Calculated properties

Compound & Space group & Case & Theory & Remark & Result & observed \\
\hline
La3 Mg1 O1 & #221 & - & r2SCAN & - & bulk modulus 58 GPa & - \\
CaGa2S4 & Fddd & - & r2SCANh & without LO-TO splitting & highest zone-center phonon 418 cm⁻¹ & - \\
CdGa4As4S & Cm & gap: own, wavelength: 589, thickness: 500 & r2SCAN with independent particles and r2SCANh's gap & - & spread of the onset of absorption between polarisations 0.13 eV; absorption coefficient at 589 nm 4.28 per μm; limiting solar efficiency of a film 500 nm thick 28.1 %; electronic permittivity by independent particles 9.36 & - \\
Ba9 Ca3 Fe8 La4 O30 & #1 & - & HSE06, on the structure from r2SCAN+U, of the electrons alone, at long wavelengths & - & birefringence 0.041; refractive index 2.032 & - \\
Mg2Cd2TeSe3 & Cm & - & r2SCAN+rVV10 & - & bulk modulus 48 GPa & - \\
Mg2VO3 & I4/mmm & - & r2SCAN & - & density 4.29 g/cm³; energy above competing phases 29 meV/atom; cohesive energy 5.48 eV/atom & - \\
Fe8 Ga1 Hf3 & #156 & - & r2SCAN & - & largest atomic moment 2.50 μB; magnetisation 1.06 T; size of the spin polarisation at Fermi level 23 %; lead of parallel spins over the best other order 7 meV per magnetic atom & - \\
ScCrOSe2 & Pnma & - & r2SCAN & - & formation energy -1.90 eV per atom & - \\
Ta4FeGe & P4/nbm & - & r2SCAN, with independent particles & - & film's extinction coefficient k at 248 nm 2.26; film's refractive index n at 248 nm 2.55 & - \\
Mg3Nb2O8 & Cmce & - & r2SCAN & - & density 4.12 g/cm³; energy above competing phases 46 meV/atom; cohesive energy 6.09 eV/atom & - \\
Ge3 Te4 & #166 & spin-unpolarized & r2SCAN+rVV10 & - & calculated band gap 0.00 eV & - \\
ZrCoGa & P-62m & (10-11) surface & r2SCAN & - & surface energy 2.03 J/m² & - \\
Li1 Rb1 Se1 & #129 & - & r2SCAN & - & magnetic moment 0.00 μB per atom & - \\
YBe2B4O8(BO3) & Pna21 & - & r2SCAN & - & volume 9.7 Å³ per atom & volume = 9.71 Å³/atom (293 K, diffraction) \\
H2 Li2 Pd1 & #139 & - & r2SCAN+rVV10 & - & formation energy -0.45 eV per atom & - \\
(01$\bar{1}$3) Cu2 Ga1 Y3 surface & #164 & - & r2SCAN & - & surface energy 1.22 J/m² & - \\